Li2VGeO5 (P4/nmm): theory against experiment

Lattice constant c: calculated: r²SCAN 4.512 Å | measured: 4.509 Å (single crystal, 298 K, single-crystal X-ray diffraction)
Lattice constant a: calculated: r²SCAN 6.503 Å | measured: 6.519 Å (single crystal, 298 K, single-crystal X-ray diffraction)
Néel temperature: calculated: r2SCAN+U 1.4 K | measured: 2.1 K